Cd4ZnHgSe2Te4 (space group P3m1, #156) by PET-OMAD-S (machine-learned potential) → min. optical phonon freq. at Γ (imag. as negative) 16.16 cm⁻¹
MgZnO2 (space group P3m1, #156), +2% isotropic strain within the (0001) plane by DFT (LDA) → atomic volume 11.6 Å3/atom
Ti2Ta2Ru5Al (space group Amm2, #38), -1% axial strain in the [001] direction by DFT (r2SCAN) → strain-induced change in total energy 1.488 meV/atom, axial stress under uniaxial loading (tensile positive) -3.013 GPa
rock-salt vanadium monohydride (space group Fm-3m, #225) by MS2 → calculated bandgap 0.00 eV
Si2CN4 (space group Aea2), -1.2% biaxial strain in the (001) plane by DFT (PBEsol) → distance from Si to its farthest first-shell neighbor 1.725 Å, perpendicular strain ε⊥ along the (001) normal 0.376 %
WMo3S8 (space group P-6m2, #187), +0.75% axial strain in the [11-20] direction by PBE+D3(BJ) (remark: doubtful) → CBM effective mass 0.61 m₀
CdCr2P2O10 (space group Fddd, #70) by PBE+U → a 7.212 Å, lattice parameter b 11.50 Å, unit-cell parameter c 16.09 Å
MnPbS2 (space group C2/m, #12) by DFT (PBEsol) → calculated bandgap 0.31 eV
ScP2S4I (space group P4/mmm, #123), at 6 GPa by AM05 → electronic DOS in a window of about ±0.2 eV centered on the Fermi energy 0.265 states/eV per atom
wurtzite zinc sulfide (space group P6_3mc, #186) by HSE06@PBE → calculated lowest direct bandgap 3.378 eV [experiment: band gap = 3.91 eV (2H, 2 K, gap at Gamma)]
Ta4VC5 (space group R-3m) by PET-OMAD-S (machine-learned potential) → atomic volume 10.5 Å3/atom
boron nitride (space group F-43m, #216), -1% isotropic strain within the (001) plane by CHGNet 0.3.0 (machine-learned potential) → atomic volume 5.9 Å3/atom [experiment: unstrained BN (F-43m): volume = 5.91 Å³/atom (diffraction)]
In3AlO6 (space group Cm, #8) by DFT (PBE) → density ρ 6.092 g/cc, avg. NN distance rNN 2.010 Å, a 12.24 Å, lattice parameter b 3.253 Å, unit-cell parameter c 6.629 Å, interaxial angle β in the conventional cell 105.0 deg
tetragonal barium titanate by SevenNet-l3i5 (machine-learned potential) → E_form -3.09 eV/atom [experiment: formation enthalpy = -1660 kJ/mol (298 K, Barin's thermochemical tables)]
InGaAl2N4 (space group Cm, #8) by DFT (PBE) → shortest Ga nearest-neighbour distance 1.923 Å, distance from Ga to its farthest first-shell neighbor 2.047 Å
titanium dioxide (space group P6_222, #180), under biaxial strain of -4.5% in the (11-20) plane, other dimensions fixed by hybrid DFT (HSE06) → calculated bandgap 5.43 eV [experiment: unstrained TiO2 (anatase, I41/amd): band gap = 3.2 eV]
NaNbO3 (space group R3m), +4.5% shear strain between [1-100] and [11-20] by PET-OMat-S (machine-learned potential) → strain-induced change in total energy 4.311 meV/atom, stress in shear 2.312 GPa
Na3HfF8 (space group Cmcm, #63) by SevenNet-l3i5+D3(BJ) (machine-learned potential) → min. optical phonon freq. at Γ (imag. as negative) 25.62 cm⁻¹
thortveitite (scandium disilicate) (space group C2/m, #12), under biaxial strain of +2% in the (001) plane, other dimensions fixed by DFT (PBE) → strain-induced change in total energy 9.441 meV/atom, mean biaxial stress (tension positive) 6.505 GPa
Mn2ZrTiO6 (space group R3, #146) by PBE+U (remark: doubtful) → CBM effective mass 2.65 m₀
thortveitite-type indium disilicate, +2% isotropic strain within the (001) plane by DFT (PBE) → calculated lowest direct bandgap 2.374 eV
copper diphosphide (space group P2_1/c, #14), under biaxial strain of +1% in the (010) plane, other dimensions fixed by DFT (PBE) → avg. NN distance rNN 2.239 Å, shortest Cu nearest-neighbour distance 2.278 Å, distance from Cu to its farthest first-shell neighbor 2.503 Å
SnSiO4 (space group P2, #3), +0.8% isotropic strain within the (100) plane by DFT (PBE) → atomic volume 14.8 Å3/atom
Hf3ZrCN3 (space group R3m, #160) by DFT (PBE) → atomic volume 12.0 Å3/atom